DFT results

rVV10 run on intermetallic FeCoPd6 in No. 123, (001)-plane biaxial strain: -0.75% finished: computed E_gap = 0.00 eV
HSE12s run on titanium gallium nitride (Ti3GaN) in No. 63 finished: computed E_gap = 0.00 eV
hybrid DFT (HSE06) run on Zr4MoN3 in P63/mmc finished: computed E_gap = 0.00 eV
hybrid DFT (HSE06) run on Ni8As2P in No. 12 finished: computed E_gap = 0.00 eV
hybrid DFT (HSE06) run on cesium potassium fluoride (CsK2F3) in No. 164 finished: computed E_gap = 7.75 eV
evGW0@r²SCAN run on CaCdC2O6 in No. 148, with the lattice vectors of CaMgC2O6 finished: computed E_gap = 7.27 eV
DFT-PBEsol run on intermetallic CoAg in No. 166, ferromagnetic (11-20) sheets with alternating magnetization finished: computed E_gap = 0.00 eV
DD-r²SCANH run on cadmium metatitanate in No. 140 finished: computed E_gap = 3.34 eV; vs experimental value: CdTiO3 (Pnma): band gap 2.8 eV (powder, diffuse reflectance)
DFT-PBEsol run on pyrite-type GeN2 in No. 205 finished: computed E_gap = 2.39 eV
HSEsol run on intermetallic AgCuBi in No. 139, ε_[100] = +2.4%, uniaxial finished: computed E_gap = 0.00 eV
DFT (r2SCAN) run on intermetallic Fe2Ir3 in No. 12, up-up-down magnetic order finished: computed E_gap = 0.00 eV
hybrid DFT (HSE06) run on manganese titanium vanadium oxide (MnTiVO4) in No. 8, (010)-plane biaxial strain: +1.6% finished: computed E_gap = 0.00 eV
DFT (r2SCAN) run on scandium hafnium arsenide (ScHfAs) in No. 129 finished: computed E_gap = 0.00 eV
mTASK run on molybdenum gallium carbide (Mo3GaC2) in No. 194 finished: computed E_gap = 0.00 eV
HSE06+D3 run on magnesium cadmium iodide (Mg2CdI6) in No. 12, at a pressure of 2 GPa finished: computed E_gap = 3.28 eV
DFT (LDA) run on intermetallic Mg2Pt9Ni in No. 123 finished: computed E_gap = 0.00 eV
TM run on Ca4Zn2N2BiSb in No. 123, shear strain of +4.5% between the [001] and [110] directions finished: computed E_gap = 0.00 eV
HSE06+D3 run on zirconium tin platinum selenide (ZrSnPtSe6) in No. 156, (0001)-plane biaxial strain: +2% finished: computed E_gap = 0.50 eV
r²SCAN+D3(BJ) run on rubidium potassium copper phosphide (Rb2KCu3P2) in No. 166 finished: computed E_gap = 1.60 eV
mBEEF run on CCl3F in No. 62 finished: computed E_gap = 5.54 eV
hybrid DFT (HSE06) run on ScInC3N6 in Cm, on the lattice of YScC3N6 finished: computed E_gap = 2.65 eV
rVV10 run on CmPt2 in Fd-3m, +0.5% uniaxial strain along [111] finished: computed E_gap = 0.00 eV
hybrid DFT (HSE06) run on CsRbMnCl4Br2 in No. 119, with the lattice vectors of CsKMnCl4Br2 finished: computed E_gap = 1.47 eV
DFT (r2SCAN) run on intermetallic V2Fe in No. 139, with the lattice vectors of V2Ru (remark: doubtful) finished: computed E_gap = 0.00 eV
TPSSh run on BaNb2O6 in Pmma, +0.8% biaxial strain in the (010) plane finished: computed E_gap = 2.75 eV; vs experimental value: unstrained BaNb2O6 (C2221): band gap 3.84 eV (powder, diffuse reflectance)
hybrid DFT (HSE06) run on scandium digermanide in No. 63 finished: computed E_gap = 0.00 eV; vs experimental value: band gap 0 eV (a metal, no gap)
PBEsol+DMFT run on molybdenum vanadium telluride (Mo2VTe6) in No. 12 finished: computed E_gap = 0.00 eV
DFT-PBEsol run on intermetallic Ti2Fe3Al in No. 123, uniaxial [001] strain of +3%, laterally clamped finished: computed E_gap = 0.00 eV
HSE06+D3(BJ) run on Bi2Te3-type indium sesquitelluride, shear strain of +4.5% between the [1-100] and [11-20] directions finished: computed E_gap = 0.00 eV; vs experimental value: unstrained In2Te3 (F-43m): band gap 1.04 eV (298 K, indirect)
TASK run on NiAs-type titanium(II) selenide in No. 194, at a pressure of 3 GPa finished: computed E_gap = 0.00 eV
hybrid DFT (HSE06) run on Hg6Se5Te in P-3m1 finished: computed E_gap = 0.00 eV
DFT-PBEsol run on In7P3As3Sb in No. 44 finished: computed E_gap = 0.00 eV